DFT results

With r2SCAN, we obtain for MgZn3O4 [I-42m] (under uniaxial strain of +1% in the [100] direction) a computed minimum direct band gap of 1.822 eV. In experiments on Mg0.25Zn0.75O (alloy, wurtzite, P63mc), the band gap is 3.8 eV (film, 300 K, optical absorption). Calculations on CaCdF4 [I41/amd] with r2SCAN yield a computed minimum direct band gap of 5.154 eV.